Simulation summary

HSE06 hybrid DFT gives Zn5S2SeTe2 (Cm) (-2% biaxial strain in the (001) plane) a unit-cell parameter a of 13.28 angstrom, a unit cell dimension b of 4.002 angstrom, a lattice constant c of 10.01 angstrom, a density ρ of 5.140 g cm⁻³, a nearest-neighbor distance averaged over all atoms of 2.411 angstrom and a minimum first-shell distance around Zn of 2.324 angstrom.
HSE06+D3 predicts that HfS3 (P2_1/m) (uniaxial strain ε = +4.5% along [010]) (remark: without LO-TO splitting) has a highest Γ-point phonon frequency of 556 1/cm. Measurements on unstrained HfS3 (monoclinic P2_1/m, P21/m) find a highest zone-centre phonon of 524 cm⁻¹ (single crystal, 300 K, Raman).
r2SCAN meta-GGA predicts that ordered Ba0.5Sr0.5CaOTe (P3m1) has a unit-cell parameter a of 4.439 angstrom, a lattice constant c of 13.89 angstrom, a density ρ of 4.150 g cm⁻³, a nearest-neighbor distance averaged over all atoms of 2.483 angstrom, a minimum first-shell distance around Te of 2.995 angstrom and a distance from tellurium to the furthest atom in its first coordination sphere of 2.996 angstrom.
rSCAN predicts that ScAlSn (Cmcm) has a mean atomic volume of 21 Å3/atom.
DFT (PBEsol) predicts that PbSn5Se6 (C2/m) (+3.6% shear strain between [001] and [010]) has an E_strain of 3.646 meV per atom and a shearing stress (τ) of 1.218 GPa.
r2SCAN meta-GGA predicts that CrRu5 (Cmmm) has a mean atomic volume of 13 Å3/atom.
rMS-RPBEl gives Sc3Cu2Zn (P4/mmm) an E_form of -0.3 eV atom⁻¹.
r2SCAN meta-GGA predicts that SrPbSe2 (R-3m) has an orientationally averaged effective hole mass (harmonic average) of 0.368 mₑ.
HSE06 hybrid DFT predicts that PdTeSe (P2_1/c) (uniaxial strain ∥ [010]: +1.6%, transverse dimensions constant) has an electronic DOS in a window of about ±0.4 eV centered on the Fermi energy of 0.417 states/eV per atom.
DFT-LDA predicts that CsNaPH (P3m1) has a theoretical E_g of 1.2 eV.
DFT (PBEsol) predicts that HfNi3Zn4 (I4/mmm) has a bulk modulus B_0 of 141 GPa.
r2SCAN meta-GGA predicts that ScVO4 (P2/c) (uniaxial strain ε = -2.4% along [010]) has a mean atomic volume of 10 Å3/atom. Experimentally, unstrained ScVO4 (I41/amd) has a volume of 11.72 Å³/atom (diffraction).
HISS predicts that Ru3Ir (Pmm2) (at the lattice parameters of Ru3Ni) has an electronic DOS in a window of about ±0.2 eV centered on the Fermi energy of 0.606 states/eV per atom and an average v_F of 7.367 10⁵ m/s.
rVV10 gives cyclohexaselenium (Se) (at p = 8 GPa) a theoretical minimum direct energy gap of 0.583 eV. In experiments on Se (P3221) at ambient pressure, the smallest direct gap is 1.95 eV (at an unstated temperature).
PET-OMat-S (machine-learned potential) gives Li2PbGeSe2S2 (Fmm2) a max. Γ phonon freq. (computed cell) of 363.3 1/cm and an E_mix (ref. Li2PbGeSe4 and Li2PbGeS4, both I-42m) of 5.683 meV per atom.
DFT (PBEsol) predicts that Eu2Bi3 (Immm) (remark: doubtful) has an electronic DOS in a window of about ±0.2 eV centered on the Fermi energy of 2.186 states/eV per atom.
HSEsol predicts that TiAu4Al (Cmmm) has a Θ_D (elastic) of 250.1 K.
AM05 gives GaSb4P2As3 (I-4m2) an electronic DOS in a window of about ±0.2 eV centered on the Fermi energy of 0.340 states/eV per atom.
DFT (PBEsol) predicts that YScIn2N4 (R-3m) has an orientationally averaged effective hole mass (harmonic average) of 0.609 mₑ, a Voigt–Reuss–Hill shear modulus of 95.71 GPa, a polycrystalline Young's modulus (Hill) of 244.6 GPa, a C11 of 351.1 GPa and a C12 of 114.0 GPa.
vdW-DF-C09 gives Ca2RhZn3 (R-3m) an E_form of -0.4 eV atom⁻¹.
DFT (PBEsol) predicts that Fe4GaAlSn2 (Pmmm) has an electronic DOS in a window of about ±0.2 eV centered on the Fermi energy of 0.922 states/eV per atom, a spin polarization near the Fermi level of -33.27 %, a Voigt–Reuss–Hill shear modulus of 97.30 GPa, a polycrystalline Young's modulus (Hill) of 247.8 GPa, a largest atomic spin magnetic moment of 0.397 μ_B and a VRH Poisson's ratio of 0.273.
DFT-LDA gives Ca3Cd2Cu2As4 (P-3m1) (biaxially strained by -0.75% in the (11-20) plane) an E_strain of 0.973 meV per atom and an avg. in-plane stress (+ = tension) of -1.024 GPa.
DFT (PBEsol) predicts that RbSnP (R3m) has an E_form of -0.4 eV atom⁻¹.
DFT (PBEsol) gives Ba2MgN6C6O6 (R-3) a mean atomic volume of 11 Å3/atom. As measured, it has a volume of 11.37 Å³/atom (153 K, diffraction).
HSE06+BSE predicts that Rb2CdZnF6 (Fm-3m) has an E_b^exc of the direct-exciton ground state of 1.238 eV and a n_BSE(589 nm) of 1.573.
r²SCAN+SOC gives AlLaZnIn2 (I-4m2) a mean atomic volume of 24 Å3/atom.
DFT (PBEsol) predicts that NaAgGa2S4 (I-4) (remark: without LO-TO splitting) has a highest Γ-point phonon frequency of 359 1/cm.
DFT (PBEsol) predicts that ordered Mg0.5Hg0.5Se (P-4m2) has a mean atomic volume of 28 Å3/atom.
r2SCAN meta-GGA predicts that NaSr2SbO (P4/mmm) has a mean atomic volume of 25 Å3/atom.
PET-OMAD-S (machine-learned potential) predicts that Zr2S (P6_3/mmc) (uniaxial strain ε = +0.75% along [0001]) (remark: without LO-TO splitting) has a highest Γ-point phonon frequency of 321 1/cm.
PET-OMAD-S (machine-learned potential) predicts that CsRbTe (P42/mmc) has a Voigt–Reuss–Hill shear modulus of 4.46 GPa, a polycrystalline Young's modulus (Hill) of 11.86 GPa, a total energy with respect to the P4/nmm structure of 6.84 meV per atom, a VRH Poisson's ratio of 0.329, a polycrystalline longitudinal sound velocity of 2.209 km s⁻¹ and a transverse elastic wave velocity in the polycrystal of 1.117 km s⁻¹.
DFT-LDA gives CaCd2Zn2Te5 (Imm2) an E_form of -0.6 eV atom⁻¹.